First-principles data

[DFT-PBEsol] Ti2N2S [No. 36]: computed minimum direct band gap = 1.388 eV
[rSCAN] alpha-LiAlO2 [R-3m], +2.4% biaxial strain in the (0001) plane: computed minimum direct band gap = 7.016 eV
[DFT-r2SCAN] ZnTe, at 2 GPa: atomic volume = 27.2 Å³/atom; vs experimental value: ZnTe (F-43m) at ambient pressure: volume = 28.08 Å³/atom (diffraction)
[r2SCAN+D3(BJ)] Mg4NAsCl2 [No. 119], cell parameters taken from Mg4NPCl2: computed band gap E_g = 2.03 eV
[DFT (LDA)] KMgHBr2 [Pmmm]: lowest optical phonon frequency at Γ (imaginary shown as negative) = 72.74 cm^-1
[PW91] Ga2SbB3N6 [No. 156]: density of electronic states g(E) within roughly 0.4 eV on either side of the Fermi level = 0.141 states/eV per atom
[PW91+U] Sn2ZnSrO6 [No. 146]: atomic volume = 13.1 Å³/atom
[DFT-PBE] Ta2O5 [Pmmn], +1% biaxial strain in the (001) plane: maximum first-shell Ta–neighbour separation r_max = 2.247 Å, ε_⊥ (normal to the (001) plane) = -0.470 %
[PET-OMat-S (machine-learned potential)] Zr3HfO8 [No. 115], +1.5% isotropic strain within the (001) plane: atomic volume = 11.8 Å³/atom
[DFT-PBEsol] beta-Ti3Au [Pm-3n], -2% biaxial strain in the (001) plane: atomic volume = 15.5 Å³/atom; vs experimental value: unstrained Ti3Au (Pm-3n): volume = 16.54 Å³/atom (diffraction)
[PBEsol+D3] BiAlO3 [No. 148], +1.2% isotropic strain within the (0001) plane (remark: doubtful: it relaxed to a cell whose proportions differ from the given one's by over 8%): atomic volume = 13.0 Å³/atom
[SevenNet-l3i5 (machine-learned potential)] Zr3NbO8 [Amm2]: atomic volume = 11.6 Å³/atom
[SevenNet-0 (machine-learned potential)] NiCo2RuSi8 [No. 12], -1% isotropic strain within the (010) plane: atomic volume = 13.5 Å³/atom
[DFT-PBE] BiYPb2O6 [No. 123]: formation enthalpy = -1.49 eV per atom
[DFT-PBEsol] GaCa3 [No. 225]: compression modulus = 26 GPa
[HSE06@PBE] chalcopyrite CdGeP2 [I-42d], +0.75% uniaxial strain along [100]: computed minimum direct band gap = 1.528 eV; vs experimental value: unstrained CdGeP2 (I-42d): band gap = 1.8 eV
[DFT-PBE] FePt [No. 221] (remark: not the ground state): net spin moment = 1.72 μ_B/atom; vs experimental value: FePt (P4/mmm): saturation moment per atom = 1.7 μB (magnetization)
[SCAN] Al2Li3 [No. 166]: density of electronic states g(E) within roughly 0.2 eV on either side of the Fermi level = 0.185 states/eV per atom
[DFT-PBE] NiCoW2 [No. 47]: compression modulus = 271 GPa
[DFT-PBE] Sc3V3Tl2C2 [P-4m2], +1% biaxial strain in the (110) plane: ε_⊥ (normal to the (110) plane) = -0.621 %
[PET-OMat-S (machine-learned potential)] layered LiNiO2 [R-3m], at 5 GPa: atomic volume = 8.3 Å³/atom
[HSE06@PBE] KBr [No. 225], cell parameters taken from KCl: computed minimum direct band gap = 5.827 eV; vs experimental value: unstrained KBr (rock salt, Fm-3m): band gap = 7.4 eV (mostly low-temperature values)
[AM05] M'-TaLuO4 [No. 13], +0.5% strain applied along the [010] axis: electron effective mass = 1.95 m0
[DFT-PBE] CuAu-I ordered GaInAs2 [No. 115]: compression modulus = 54 GPa